Simulation summary

We ran MACE-MPA-0 (machine-learned potential) on intermetallic TiCu [#187] and found that its mean atomic volume is 14.5 Å3/atom. In the lab, TiCu (P4/mmm) shows a volume of 14.08 Å³/atom (diffraction).

We ran PET-MAD-S 1.6 (machine-learned potential) on intermetallic VW₃ [#65] ((001) biaxial strain, ε = -1%) and found that its mean atomic volume is 15.2 Å3/atom.

When BaSrTi2O6 [P4/mmm] (+0.75% biaxial strain in the (100) plane) is calculated with rigid-ion Morse (force field), the mean atomic volume is 12.5 Å3/atom.

When SnSiGe [#8] is calculated with SevenNet-l3i5 (machine-learned potential), the mean atomic volume is 25.9 Å3/atom.

We ran GGA-PBE on the lithium hafnium phosphide Li₅HfP₃ [#15] and found that its mean atomic volume is 17.6 Å3/atom.

We ran WC on GeBiGaS4 [I-4m2] and found that its mean atomic volume is 21.8 Å3/atom.

We ran GGA-PBE on the gallium phosphide GaP [#166] and found that its mean atomic volume is 21.0 Å3/atom. Measurements on GaP (F-43m) find a volume of 20.24 Å³/atom (diffraction).

We ran MACE-MPA-0+D3(BJ) (machine-learned potential) on MgCdZnO3 [Cm] and found that its mean atomic volume is 13.3 Å3/atom.

We ran GGA-PBEsol on TiNF [#216] and found that its mean atomic volume is 9.6 Å3/atom.

When Hg₂SSe [#31] is calculated with GGA-PBEsol, the mean atomic volume is 27.2 Å3/atom.

When the zirconium chloride ZrCl₄ [#13] is calculated with PBE+D3(BJ), the mean atomic volume is 27.6 Å3/atom. Experiment gives it a volume of 27.82 Å³/atom (diffraction).

When the calcium lead niobium oxide CaPbNb₂O₆ [#123] is calculated with GGA-PBEsol, the mean atomic volume is 12.9 Å3/atom.

We ran r²SCAN on WVGeSi3 [Cm] and found that its mean atomic volume is 13.5 Å3/atom.

When intermetallic AlCu [#123] is calculated with GGA-PBEsol, the mean atomic volume is 13.1 Å3/atom. When AlCu (C2/m) is measured, the volume is 14.03 Å³/atom (diffraction).

We ran GGA-PBE on rutile-type WO₂ and found that its mean atomic volume is 11.2 Å3/atom. Measurements on WO2 (P21/c) find a volume of 11.09 Å³/atom (diffraction).

When TiSiC₂ [#186] is calculated with GGA-PBEsol, the mean atomic volume is 11.5 Å3/atom.

When δ-WN [P-6m2] is calculated with GGA-PBE, the mean atomic volume is 10.3 Å3/atom. When WN (P-6m2) is measured, the volume is 10.23 Å³/atom (diffraction).

We ran GGA-PBEsol on Li4SrP2 [R-3m] and found that its mean atomic volume is 17.3 Å3/atom.

We ran GGA-PBE on Li8TiGeO8 [Amm2] and found that its mean atomic volume is 10.0 Å3/atom.

When Si₅C₃ [#160] (under 2 GPa) is calculated with PBE+D3(BJ), the mean atomic volume is 11.1 Å3/atom.

We ran PET-OMAD-S (machine-learned potential) on LiW2O4 [Fd-3m] (at 6 GPa) and found that its mean atomic volume is 9.8 Å3/atom.

When GaAl3N4 [P-43m] (at 12 GPa) is calculated with MS2, the mean atomic volume is 10.1 Å3/atom.

When Sn2AsBr [Amm2] (-1.5% uniaxial strain along [100]) is calculated with LDA, the mean atomic volume is 25.9 Å3/atom.

When BAs [#194] is calculated with rev-vdW-DF2, the mean atomic volume is 18.4 Å3/atom. Measurements on BAs (F-43m) find a volume of 13.63 Å³/atom (diffraction).

When CdBa₂TeS₆ [#87] (under 1.5 GPa) is calculated with MACE-MPA-0 (machine-learned potential), the mean atomic volume is 26.4 Å3/atom.

We ran GGA-PBE on intermetallic NiAg [#166] and found that its mean atomic volume is 14.3 Å3/atom.

When MgGaAlO4 [Imma] (-1% biaxial strain in the (001) plane) is calculated with GGA-PBE, the mean atomic volume is 10.2 Å3/atom.

When the manganese tin tantalum oxide MnSnTa₂O₈ [#12] (ferromagnetic (010) planes stacked antiferromagnetically) is calculated with vdW-DF-cx, the mean atomic volume is 14.0 Å3/atom.

When intermetallic InMn₂AlSn₂ [#99] (ferromagnetic (110) planes stacked antiferromagnetically) is calculated with GGA-PBE, the mean atomic volume is 19.8 Å3/atom.

When GaB₃N₂As₂ [#25] (under 4 GPa) is calculated with rVV10, the mean atomic volume is 13.4 Å3/atom.

We ran PET-OMat-S (machine-learned potential) on the lanthanum scandium aluminum oxide La₃ScAl₂O₉ [#123] and found that its mean atomic volume is 11.9 Å3/atom.

We ran SCAN on cubic GeTe [#225] and found that its mean atomic volume is 26.0 Å3/atom. In the lab, GeTe (Fm-3m) shows a volume of 27.27 Å³/atom (diffraction).